Calculated properties

Compound, Symmetry, System, Functional, Average volume per atom [Å^3/atom], lab value
R-Nb2O5, #12, uniaxial strain ∥ [001]: -1.2%, vdW-DF3-opt1, 13.9, unstrained Nb2O5 (C2/m): volume 14.64 Å³/atom (diffraction)